{"formula": "orthorhombic chromium monoboride", "case": "+1.5% shear strain between [001] and [010]", "xc": "PBEsol", "remark": "without LO-TO splitting", "ω_max(Γ) [1/cm]": 839}
{"formula": "Al3 Cu1 Ga1 In1 O8", "sg": "R3m, No. 160", "case": "-0.5% biaxial strain in the (0001) plane", "xc": "HSE06", "unit-cell parameter a [angstrom]": 5.782, "lattice constant c [angstrom]": 14.59, "density [g/cm³]": 5.390, "average nearest-neighbor distance [angstrom]": 1.929, "smallest first-neighbour distance of oxygen [angstrom]": 1.890, "maximum first-shell O–neighbour separation r_max [angstrom]": 2.040}
{"formula": "CoNi5Al2", "sg": "I4/mmm", "xc": "HSE06", "remark": "doubtful", "highest Gamma-point phonon wavenumber of the calculated cell [1/cm]": 354.8, "energy of mixing ΔE_mix (reference states: Ni3Al and Co3Al, both in space group Pm-3m) [meV atom⁻¹]": 29.94}
{"formula": "rock-salt SnSb", "sg": "Fm-3m", "xc": "PBEsol", "bulk modulus B_0 [GPa]": 60}
{"formula": "PtNiS4", "sg": "P2/m", "xc": "HSE06+D3(BJ)", "calculated electronic band gap [eV]": 0.0}
{"formula": "Ag1 Ga1 Ni2", "sg": "I4/mmm, No. 139", "xc": "LDA", "DOS near E_F (about ±0.2 eV) [states/eV per atom]": 0.386, "Fermi-surface average of v_F [10⁵ m/s]": 6.407}
{"formula": "YAgSe2", "sg": "Pmm2", "xc": "PBE0", "remark": "doubtful: the step to a band edge, which was taken from another method's bands, may not hold here", "calculated minimum direct band gap [eV]": 2.415}
{"formula": "I4 Na2 Pb1", "sg": "Cmmm, No. 65", "case": "-1.2% biaxial strain in the (001) plane", "xc": "r2SCAN", "remark": "without LO-TO splitting", "ω_max(Γ) [1/cm]": 155}
{"formula": "V3HfCN3", "sg": "I4mm", "case": "on the lattice of Ti3HfCN3", "xc": "r²SCAN+D3(BJ)", "calculated electronic band gap [eV]": 0.0}
{"formula": "Br2 Cd1 Cl1 Rb1", "sg": "P21/m, No. 11", "xc": "PET-OMAD-S (machine-learned potential)", "VRH shear modulus G [GPa]": 6.46, "Young's modulus E in the Hill approximation [GPa]": 16.92, "ν_VRH": 0.310, "polycrystalline longitudinal sound velocity [km s⁻¹]": 2.390, "speed of sound (shear waves, polycrystal) [km s⁻¹]": 1.253, "Debye temperature from elastic constants [K]": 131.8}
{"formula": "Sc4SbTe4", "sg": "C2/m", "case": "-1% uniaxial strain along [001]", "xc": "HSE06", "volume [Å³ per atom]": 28}
{"formula": "GaCoF6", "sg": "R-3", "xc": "MACE-MPA-0 (machine-learned potential)", "stiffness matrix element C44 [GPa]": 54.00, "ν_VRH": 0.128, "polycrystalline longitudinal sound velocity [km s⁻¹]": 5.123, "speed of sound (shear waves, polycrystal) [km s⁻¹]": 3.346, "Debye temperature from elastic constants [K]": 460.3}
{"formula": "CuS2Cl", "sg": "C2221", "xc": "rVV10", "E_f [eV/atom]": -0.4}
{"formula": "Zn2SiO4", "sg": "Fd-3m", "xc": "r2SCAN", "volume [Å³ per atom]": 10, "measured": "Zn2SiO4 (R-3): volume = 12.46 Å³/atom (diffraction)"}
{"formula": "Ta2WZrSe8", "sg": "P3m1", "xc": "HSE06", "DOS near E_F (about ±0.4 eV) [states/eV per atom]": 0.342}
{"formula": "MgCd2HgSe4", "sg": "I-42m", "case": "-1.2% biaxial strain in the (001) plane", "xc": "HSE06", "calculated electronic band gap [eV]": 1.6}
{"formula": "Nb1 Ti2", "sg": "Fd-3m, No. 227", "xc": "PBEsol", "remark": "doubtful: two programs disagree under PBEsol", "net spin moment [μ_B/atom]": 0.4}
{"formula": "WCu3", "sg": "Pm-3m", "xc": "N12", "DOS near E_F (about ±0.2 eV) [states/eV per atom]": 1.667, "Fermi-surface average of v_F [10⁵ m/s]": 2.023, "largest atomic spin magnetic moment [Bohr magnetons]": 0.000}
{"formula": "Rb2NaInCl6", "sg": "Fm-3m", "xc": "HSE06", "calculated minimum direct band gap [eV]": 4.613, "50th-percentile optical transition energy [eV]": 11.08}
{"formula": "chalcopyrite GaAlN2", "case": "-1.5% biaxial strain in the (001) plane", "xc": "r2SCAN", "volume [Å³ per atom]": 11}
{"formula": "Hg3 Te4 Zn1", "sg": "Pm, No. 6", "xc": "r2SCAN", "highest Gamma-point phonon wavenumber of the calculated cell [1/cm]": 167.1}
{"formula": "Mg1 Rh4 Zn3 Zr4", "sg": "I4mm, No. 107", "case": "-0.8% uniaxial strain along [001]", "xc": "r²SCAN+rVV10", "volume [Å³ per atom]": 16}
{"formula": "In2GaAlP4", "sg": "I-4", "xc": "PBEsol", "E_f [eV/atom]": -0.3}
{"formula": "Br2 I1 K1", "sg": "R-3m, No. 166", "xc": "AM05", "bulk modulus B_0 [GPa]": 11}